DFT results

When Cr1 Pt3 Ti4 (P4/mmm) is calculated with DFT-r2SCAN, the electronic DOS in a window of about ±0.2 eV centered on the Fermi energy is 0.976 states/eV per atom.

We ran rev-vdW-DF2 on Ba1 In2 O4 (R-3m) and found that its calculated energy gap is 0.95 eV. In experiments on Ba1 In2 O4 (monoclinic, P21/c), the band gap is 2.8 eV (powder, diffuse reflectance).

When Ag2 Ca1 Si2 (I4/mmm) (+1.2% biaxial strain in the (100) plane) is calculated with DFT-PBEsol, the electronic DOS in a window of about ±0.2 eV centered on the Fermi energy is 0.279 states/eV per atom, the E_strained − E_unstrained is 3.015 meV per atom and the mean in-plane normal stress in the tension-positive convention is 2.083 GPa.

When Pt5Cu2Al7 (Cmmm) is calculated with BEEF-vdW, the E_form is -0.73 eV atom⁻¹.

We ran MACE-MPA-0 (machine-learned potential) on Fe1 Ga1 Mn1 V1 (P-43m) and found that its V/N is 12.2 Å³ per atom.

We ran DFT-PBEsol on As2 Br1 Ca4 I1 (R-3m) and found that its lowest zone-center optical phonon frequency (negative if imaginary) is 44.00 cm^-1.

When Ga2Te3 (I41md) is calculated with vdW-DF2, the V/N is 39.8 Å³ per atom.

We ran PET-OMat-S (machine-learned potential) on N1 V2 Zr1 (P4/nmm) and found that its C44 is 46.17 GPa, its Poisson's ratio (Hill) is 0.327, its isotropic aggregate VP is 6.681 km s⁻¹, its polycrystalline shear wave velocity is 3.388 km s⁻¹ and its θD from elastic constants is 478.9 K.